C12H6O2S2 (P21/c): calculated and measured properties

Volume: calculated: r2SCAN+rVV10 10.95 Å³/atom | expt.: 11.26 Å³/atom (95 K, diffraction)